How well do first-principles methods describe Zn2As2O7 (C2/c)?

### Volume
| source | value | notes |
|---|---|---|
| hybrid DFT (HSE06) | 12.42 Å³/atom | calculated |
| DFT (r2SCAN) | 12.24 Å³/atom | calculated |
| measured | 12.13 Å³/atom | 240 K, diffraction |